Simulation summary

crystal & space group & case & lab value & method & result \\
\hline
wurtzite ZnS & P63mc & -1% biaxial strain in the (0001) plane & unstrained ZnS (P63mc): C13 = 46 GPa (single crystal, ultrasonic), C33 = 140 GPa (single crystal, ultrasonic), C44 = 29 GPa (single crystal, ultrasonic), Poisson's ratio = 0.31 (single crystal) & DFT (PBEsol) & c$_{13}$ 50.98 GPa; c$_{33}$ 159.0 GPa; c$_{44}$ 27.90 GPa; strain energy E$_s$ 2.462 meV/atom; mean in-plane stress σ$_∥$ (positive = tensile) -1.655 GPa; ν (Hill average) 0.322 \\
lutetium (Lu) & P6$_3$/mmc & under 1.5 GPa pressure & Lu (P63/mmc) at ambient pressure: C13 = 28 GPa (single crystal), C33 = 80.86 GPa (single crystal, ultrasonic), Poisson's ratio = 0.265, longitudinal speed of sound = 2.765 km/s (293 K), transverse speed of sound = 1.574 km/s (293 K); Lu (hcp, P63/mmc) at ambient pressure: C44 = 27.74 GPa (single crystal, 147.4 K) & DFT (PBEsol) & c$_{13}$ 27.63 GPa; c$_{33}$ 111.0 GPa; c$_{44}$ 36.48 GPa; ν (Hill average) 0.224; polycrystalline longitudinal sound velocity 3.131 km s⁻¹; polycrystalline transverse sound velocity 1.867 km s⁻¹ \\
2H-aluminum phosphide & - & - & AlP (zincblende, F-43m): Vickers hardness = 9.4 GPa & DFT (PBEsol) & c$_{13}$ 45.94 GPa; c$_{33}$ 171.8 GPa; c$_{44}$ 35.91 GPa; ν (Hill average) 0.283; empirically estimated Vickers hardness 6.652 GPa; polycrystalline longitudinal sound velocity 7.871 km s⁻¹ \\
Ru-Ir-Pt-Cu compound RuIrPtCu & P3m1 & - & - & r2SCAN meta-GGA & c$_{13}$ 170.9 GPa; c$_{33}$ 394.6 GPa; c$_{44}$ 60.26 GPa; orientationally averaged unscreened plasma frequency 6.322 eV; free-carrier plasma energy in the ab plane 7.052 eV; c-axis Drude plasma frequency 4.524 eV \\
AlBAs$_2$ & P-4m2 & - & - & DFT (PBEsol) & c$_{13}$ 62.22 GPa; c$_{33}$ 188.6 GPa; c$_{44}$ 73.32 GPa; ν (Hill average) 0.233; empirically estimated Vickers hardness 9.373 GPa; polycrystalline longitudinal sound velocity 6.412 km s⁻¹ \\
RbO2 & I4/mmm & - & - & PBE+D3 & c$_{13}$ 4.00 GPa; c$_{33}$ 51.22 GPa; c$_{44}$ 2.52 GPa; ν (Hill average) 0.327 \\
VNbCO & P3m1 & - & - & DFT (PBEsol) & c$_{13}$ 142.6 GPa; c$_{33}$ 550.1 GPa; c$_{44}$ 86.94 GPa; orientationally averaged unscreened plasma frequency 3.509 eV; free-carrier plasma energy in the ab plane 3.840 eV; c-axis Drude plasma frequency 2.729 eV \\
HfZrCN & P3m1 & - & - & DFT (PBEsol) & c$_{13}$ 108.3 GPa; c$_{33}$ 547.2 GPa; c$_{44}$ 128.8 GPa; orientationally averaged unscreened plasma frequency 4.449 eV; free-carrier plasma energy in the ab plane 3.725 eV; c-axis Drude plasma frequency 5.624 eV \\
Cu-Al compound CuAl$_3$ & I4/mmm & - & - & DFT (PBEsol) & c$_{13}$ 57.48 GPa; c$_{33}$ 186.4 GPa; c$_{44}$ 24.78 GPa; ν (Hill average) 0.341; polycrystalline longitudinal sound velocity 6.061 km s⁻¹; polycrystalline transverse sound velocity 2.977 km s⁻¹ \\
MgCu2 & P6/mmm & - & - & r2SCAN meta-GGA & c$_{13}$ 52.17 GPa; c$_{33}$ 121.0 GPa; c$_{44}$ 31.45 GPa; orientationally averaged unscreened plasma frequency 8.736 eV; free-carrier plasma energy in the ab plane 8.799 eV; c-axis Drude plasma frequency 8.608 eV \\
WN & P63/mmc & - & - & DFT (PBEsol) & c$_{13}$ 312.4 GPa; c$_{33}$ 527.7 GPa; c$_{44}$ 87.19 GPa; ν (Hill average) 0.364; polycrystalline longitudinal sound velocity 5.810 km s⁻¹; polycrystalline transverse sound velocity 2.685 km s⁻¹ \\
GaAlN$_2$ (gallium aluminum nitride) & R3m & (0001) in-plane biaxial strain of +1.6% & - & DFT (PBEsol) & c$_{13}$ 74.31 GPa; c$_{33}$ 384.3 GPa; c$_{44}$ 97.42 GPa; strain energy E$_s$ 7.580 meV/atom; mean in-plane stress σ$_∥$ (positive = tensile) 7.048 GPa; ν (Hill average) 0.240 \\
KYO2 & R-3m & - & - & DFT (PBEsol) & c$_{13}$ 35.91 GPa; c$_{33}$ 144.8 GPa; c$_{44}$ 36.17 GPa; ν (Hill average) 0.245; polycrystalline longitudinal sound velocity 6.159 km s⁻¹; polycrystalline transverse sound velocity 3.579 km s⁻¹ \\
TaVC$_2$ (tantalum vanadium carbide) & P-3m1 & - & - & r2SCAN meta-GGA & c$_{13}$ 188.8 GPa; c$_{33}$ 675.4 GPa; c$_{44}$ 162.7 GPa; orientationally averaged unscreened plasma frequency 4.377 eV; free-carrier plasma energy in the ab plane 3.917 eV; c-axis Drude plasma frequency 5.176 eV \\
W-Ir-Al compound WIr$_2$Al & P4/mmm & - & - & r2SCAN meta-GGA & c$_{13}$ 202.4 GPa; c$_{33}$ 441.7 GPa; c$_{44}$ 205.8 GPa; orientationally averaged unscreened plasma frequency 5.872 eV; free-carrier plasma energy in the ab plane 5.867 eV; c-axis Drude plasma frequency 5.881 eV \\
Nb-Co-Al compound NbCo$_2$Al & P4/mmm & - & - & DFT (PBEsol) & c$_{13}$ 159.7 GPa; c$_{33}$ 317.8 GPa; c$_{44}$ 120.5 GPa; ν (Hill average) 0.295; polycrystalline longitudinal sound velocity 6.584 km s⁻¹; polycrystalline transverse sound velocity 3.551 km s⁻¹ \\
YScInN$_3$ (yttrium scandium indium nitride) & I4mm & - & - & DFT (PBEsol) & c$_{13}$ 121.3 GPa; c$_{33}$ 276.2 GPa; c$_{44}$ 116.7 GPa; ν (Hill average) 0.242; polycrystalline longitudinal sound velocity 7.194 km s⁻¹; polycrystalline transverse sound velocity 4.195 km s⁻¹ \\
2H-aluminum nitride & - & (0001) in-plane biaxial strain of +1% & unstrained AlN (P63mc): C13 = 99 GPa, C33 = 388.5 GPa (single crystal, ultrasonic pulse-echo), C44 = 118 GPa, Poisson's ratio = 0.237 (ceramic) & DFT (PBEsol) & c$_{13}$ 102.9 GPa; c$_{33}$ 326.8 GPa; c$_{44}$ 115.6 GPa; strain energy E$_s$ 2.831 meV/atom; mean in-plane stress σ$_∥$ (positive = tensile) 4.337 GPa; ν (Hill average) 0.241 \\
rhombohedral ZrTaGe2 & R-3m, rhombohedral & - & - & DFT (PBE) & c$_{13}$ 109.8 GPa; c$_{33}$ 168.2 GPa; c$_{44}$ 102.9 GPa; ν (Hill average) 0.304; polycrystalline longitudinal sound velocity 4.812 km s⁻¹; polycrystalline transverse sound velocity 2.554 km s⁻¹ \\
wurtzite ZnO & P63mc & +1.2% biaxial strain in the (0001) plane & ZnO (P63mc): C44 = 42.5 GPa (at room temperature, on a single crystal); unstrained ZnO (hexagonal, P63mc): C33 = 209.5 GPa; unstrained ZnO (wurtzite, P63mc): Poisson's ratio = 0.35 (single crystal, average computed from measured stiffnesses); unstrained ZnO (zincite, P63mc): C13 = 104 GPa (single crystal, 298 K) & DFT (PBEsol) & c$_{13}$ 105.2 GPa; c$_{33}$ 193.6 GPa; c$_{44}$ 37.58 GPa; strain energy E$_s$ 1.735 meV/atom; mean in-plane stress σ$_∥$ (positive = tensile) 2.537 GPa; ν (Hill average) 0.368 \\
YAlN$_2$ (yttrium aluminum nitride) & P3m1 & - & - & DFT (PBEsol) & c$_{13}$ 113.6 GPa; c$_{33}$ 205.6 GPa; c$_{44}$ 35.02 GPa; ν (Hill average) 0.360; polycrystalline longitudinal sound velocity 6.789 km s⁻¹; polycrystalline transverse sound velocity 3.179 km s⁻¹ \\
GaAl2As2Sb & I-4m2 & - & - & DFT (PBEsol) & c$_{13}$ 47.28 GPa; c$_{33}$ 97.05 GPa; c$_{44}$ 44.54 GPa; ν (Hill average) 0.265; empirically estimated Vickers hardness 5.367 GPa; polycrystalline longitudinal sound velocity 5.029 km s⁻¹ \\
TiTaSi2 & R-3m & - & - & DFT (PBEsol) & c$_{13}$ 131.6 GPa; c$_{33}$ 168.0 GPa; c$_{44}$ 105.6 GPa; orientationally averaged unscreened plasma frequency 4.444 eV; free-carrier plasma energy in the ab plane 4.620 eV; c-axis Drude plasma frequency 4.071 eV \\
alpha-titanium & P6$_3$/mmc & under 10 GPa pressure & Ti (P63/mmc) at ambient pressure: Poisson's ratio = 0.321 (293 K), longitudinal speed of sound = 5.99 km/s (298 K), transverse speed of sound = 3.1 km/s (iodide titanium crystal bar); Ti (hexagonal, P63/mmc) at ambient pressure: C44 = 46.7 GPa (single crystal, 293 K); Ti (α (hcp), P63/mmc) at ambient pressure: C13 = 66 GPa (single crystal, 298 K); Ti (α, hexagonal close-packed, P63/mmc) at ambient pressure: C33 = 180.7 GPa (single crystal, 298 K, adiabatic) & DFT (PBEsol) & c$_{13}$ 112.5 GPa; c$_{33}$ 245.6 GPa; c$_{44}$ 39.86 GPa; ν (Hill average) 0.363; polycrystalline longitudinal sound velocity 6.451 km s⁻¹; polycrystalline transverse sound velocity 2.988 km s⁻¹ \\